Zn2InSb2 [P-3m1] was studied in MACE-MPA-0 (machine-learned potential), where its formation enthalpy equals -0.03 eV/atom. Within PBEsol+SOC, TaMn₂AlB₄ [#47] is found to have a net spin moment of 0.27 μ_B/atom. CoNi₃Sn₂ [#164] was studied in PBEsol, where its near-Fermi-level density of states (DOS, window half-width ≈ 0.2 eV) equals 0.683 states/eV per atom. TiTa₄Hf₅ [#123] was studied in PET-OMat-S (machine-learned potential) (remark: without LO-TO splitting), where its highest optical phonon frequency at Γ equals 170 cm⁻¹. Within PBEsol, Fr₂NiH₄ [#139] (at a pressure of 4.5 GPa) is found to have a volume per atom of 18.4 A^3/atom. Within HSE06+D3(BJ), C₄H₄GaI₃N₂ [#2] is found to have a computed electronic band gap of 3.33 eV. Within PBEsol, gamma′-Ni₃Al (uniaxially strained by +0.8% along [111]) is found to have an a-axis lattice constant of 3.525 Å, a mass per unit volume of 7.701 g/cc, an average nearest-neighbor distance ⟨dNN⟩ of 2.484 Å, a minimum first-shell distance around Ni of 2.484 Å, a first-shell Ni bond distance (max.) of 2.500 Å and an avg. transverse strain εT of -0.164 %. Experiment gives unstrained Ni3Al (Pm-3m) a = 3.57 Å (property table). Experiment gives unstrained Ni3Al (L12, Pm-3m) a density of 7.4 g/cm³. Within PET-OMat-S (machine-learned potential), BaTaP2 [R-3m] is found to have a volume per atom of 22.6 A^3/atom. Within OFR2, Cs₄TaV₃N₈ [#115] (in the unit cell of Cs₄TaNb₃N₈) is found to have a conduction-band effective mass of 0.29 m_e. CsAsF4 [C2] was studied in LDA (remark: doubtful: it relaxed to a cell whose proportions differ from the given one's by over 8%), where its volume per atom equals 18.8 A^3/atom. As measured, CsAsF4 (P21) has a volume of 21.10 Å³/atom (diffraction). Ba₄SiGe₃ [#8] was studied in HSE06, where its volume per atom equals 32.7 A^3/atom. CsCrSO6 [P312] (spins up-up-down) was studied in LDA, where its net spin moment equals 0.04 μ_B/atom. Within r2SCAN0, Ba₂CuGe₂O₇ [#113] is found to have a net spin moment of 0.08 μ_B/atom. Within r²SCAN, CaAuO₂ [#65] (in the unit cell of SrAuO₂) is found to have a θD from elastic constants of 289.3 K. Within rev-vdW-DF2, Ag2SnCl6 [R-3] (remark: doubtful) is found to have a mh* (harmonic average over directions) of 2.019 m_e. C₆H₁₄P₄O₄Te₂ [#2] was studied in HSE06+D3(BJ), where its computed direct band gap equals 1.183 eV and its mh* (harmonic average over directions) equals 1.716 m_e. La₂Ni₂O₇ [#227] was studied in PBEsol, where its B0 equals 177 GPa. HfReS₂Se₂ [#164] was studied in r2SCAN+rVV10, where its net spin moment equals 0.28 μ_B/atom. ScMnCl₅ [#15] was studied in HSE06 (remark: doubtful), where its conduction-band effective mass equals 2.10 m_e. trilayer nickelate La₄Ni₃O₈ was studied in PBEsol (remark: doubtful: two programs disagree under PBEsol), where its near-Fermi-level density of states (DOS, window half-width ≈ 0.4 eV) equals 0.338 states/eV per atom. Within HSE06+D3(BJ), W₃S₅Se [#156] (remark: doubtful: it includes the strain energy of another functional's geometry) is found to have a formation enthalpy of -0.91 eV/atom. Within PBEsol, cubic BaVO₃ (remark: doubtful) is found to have a formation enthalpy of -2.74 eV/atom. HfSn2S5Se [Cm] (at 1 GPa) was studied in r2SCAN+rVV10, where its computed electronic band gap equals 0.85 eV. Within HSE06+D3(BJ), C18H10F3NO6S4 [P-1] (at 3 GPa) is found to have a conduction-band effective mass of 6.15 m_e.